Calculated properties

Formula; Symmetry; Case; Functional; Remark; Result; experimental value
ordered VTa₀.₅Nb₀.₅O₄; Immm, orthorhombic; +1.6% uniaxial strain along [001]; DFT (PBE); -; "DOS near EF (about ±0.4 eV) 0.507 states/eV per atom; degree of spin polarisation around EF 86.64 %; maximum local spin moment 1.677 Bohr magnetons; energy relative to the unstrained structure 2.495 meV atom⁻¹; uniaxial stress (+ tensile, − compressive) 4.743 GPa"; -
Mg5LaY4; P4/mmm; -; optB88-vdW; -; formation energy from the elements -0.1 eV per atom; -
Pt2In3Ga; P-4m2; +1% uniaxial strain along [100]; DFT (PBE); -; "DOS near EF (about ±0.2 eV) 0.412 states/eV per atom; energy relative to the unstrained structure 0.420 meV atom⁻¹; uniaxial stress (+ tensile, − compressive) 0.572 GPa"; -
cubic HfO2; Fm-3m; -; revPBE; -; ΔE (vs. Pca21 phase) 59.48 meV atom⁻¹; -
Mo₂P₄TaW; Amm2, orthorhombic; +2% biaxial strain in the (001) plane; DFT (PBEsol); -; mean atomic volume 15 Å^3/atom; -
BN; P-6m2, hexagonal; -; GFN1-xTB (tight binding); -; "elastic constant C44 0.40 GPa; polycrystalline Poisson's ratio ν (Hill average) 0.240"; BN (cubic, F-43m): Poisson's ratio = 0.121 (298 K, isotropic aggregate average from single-crystal elastic constants)
IPTa; P-6m2, hexagonal; -; PBE+D3(BJ); -; DOS near EF (about ±0.4 eV) 0.582 states/eV per atom; -
AuI₆Rb₂Sb; P4/mmm, tetragonal; -; PBE+D3(BJ); doubtful; DOS near EF (about ±0.2 eV) 0.201 states/eV per atom; -
Ta2O5; Pbam; +1.2% shear strain between [100] and [010]; DFT (PBEsol); -; theoretical energy gap 2.9 eV; Ta2O5 (phase not stated): band gap = 4.0 eV (n-type)
CoMnNi₆; P4/mmm, tetragonal; +4.5% biaxial strain in the (001) plane, other dimensions held; MEAM (force field); -; "energy relative to the unstrained structure 49.98 meV atom⁻¹; average of the two in-plane principal stresses (tension taken as positive) 14.30 GPa"; -
ordered Cd₀.₅Hg₀.₅S; P3m1, trigonal; +2.4% biaxial strain in the (10-10) plane, other dimensions held; DFT (PBEsol); -; "energy relative to the unstrained structure 10.76 meV atom⁻¹; average of the two in-plane principal stresses (tension taken as positive) 2.896 GPa"; -
CdEuSTe; R3m, rhombohedral; -; DFT (PBE); -; "mean magnitude of the group velocity on the Fermi surface 1.226 10⁵ m/s; maximum local spin moment 6.733 Bohr magnetons"; -
HgK; P-1, triclinic; +3% biaxial strain in the (001) plane; DFT (PBE); -; DOS near EF (about ±0.2 eV) 0.477 states/eV per atom; -
ordered Mg₀.₅Hg₀.₂₅Zn₀.₂₅O; P4mm, tetragonal; -; DFT (PBEsol); -; formation energy from the elements -1.7 eV per atom; -
Ag5CuSn2; Pmm2; -; DFT (r2SCAN); doubtful: it includes the strain energy of another functional's geometry; formation energy from the elements 0.1 eV per atom; -
In2AlPAs2; Cm; -; TPSS; -; theoretical Eg (direct) 0.690 eV; -
CdMoO₆Te; P-42₁m, tetragonal; +1.2% biaxial strain in the (001) plane; HSE06@PBE; -; theoretical energy gap 4.6 eV; unstrained CdMoO6Te (tetragonal, P-421m): band gap = 3.59 eV
AsClLaTl; R3m, rhombohedral; -; DFT (PBEsol); -; mean atomic volume 32 Å^3/atom; -
tetragonal BaO₃Ti; -; -3.6% biaxial strain in the (001) plane, other dimensions held; GW (G₀W₀@PBE); -; theoretical energy gap 3.5 eV; unstrained BaO3Ti (P4mm): band gap = 3.2 eV
C; Fd-3m, cubic; +2.4% biaxial strain in the (001) plane; DFT (PBEsol); -; average of the two in-plane principal stresses (tension taken as positive) 25.90 GPa; -
Br₆ScV; P-31m, trigonal; -; vdW-DF-cx; -; magnetic moment 0.2 Bohr magnetons per atom; -
Zr3Ge3N8; R3; -; PET-MAD-S 1.6 (machine-learned potential); without LO-TO splitting; highest optical phonon frequency at Γ 820 cm⁻¹; -
HfPbS₃; Pnma, orthorhombic; -1.5% uniaxial strain along [010]; DFT (PBE); -; "lattice parameter along the a axis 9.364 Å; cell parameter along the b axis 3.731 Å; cell parameter along the c axis 14.22 Å; D_calc 6.443 g/cm3; average distance from each atom to its closest neighbor 2.580 Å; smallest first-neighbour distance of sulfur 2.518 Å"; "HfPbS3 (Pnma): a = 8.988, b = 3.739, c = 13.924 Å (diffraction, on the paper's own axes); unstrained HfPbS3 (orthorhombic, Pnma): density = 6.84 g/cm³ (X-ray density)"
GeNiSiTi; Pmn2₁, orthorhombic; +6.75% shear strain between [001] and [100]; DFT (PBE); -; "DOS near EF (about ±0.2 eV) 0.327 states/eV per atom; energy relative to the unstrained structure 5.899 meV atom⁻¹; shear stress σs 2.102 GPa"; -
O₃Sc₂; C2/m, monoclinic; -; r²SCAN+rVV10; -; theoretical Eg (direct) 4.494 eV; O3Sc2 (Ia-3): band gap = 5.7 eV
N₂SiZn; R3m, rhombohedral; -3% biaxial strain in the (10-10) plane; hybrid DFT (HSE06); -; theoretical energy gap 1.9 eV; -
AlIn₃N₆Sc₂; Amm2, orthorhombic; -; revTPSS; doubtful: it includes the strain energy of another functional's geometry; formation energy from the elements -0.7 eV per atom; -
Al₂As₄ScY; R-3m, rhombohedral; -; PET-OMAD-S (machine-learned potential); -; compression modulus 86 GPa; -
KRbFe4As4; Cmmm; -; SevenNet-l3i5 (machine-learned potential); -; mean atomic volume 20 Å^3/atom; -
BiCd₂PTe₆; P31m, trigonal; -; MACE-MPA-0 (machine-learned potential); -; formation energy from the elements -0.1 eV per atom; -
CGe₇Si₈; C2, monoclinic; +0.75% biaxial strain in the (001) plane; DFT (r2SCAN); -; "lattice parameter along the a axis 12.11 Å; cell parameter along the b axis 5.428 Å; cell parameter along the c axis 10.75 Å; D_calc 3.917 g/cm3; average distance from each atom to its closest neighbor 2.250 Å; smallest first-neighbour distance of silicon 1.976 Å"; -
Rh₂Sb; Fm-3m, cubic; -; DFT (PBEsol); -; formation energy from the elements -0.3 eV per atom; -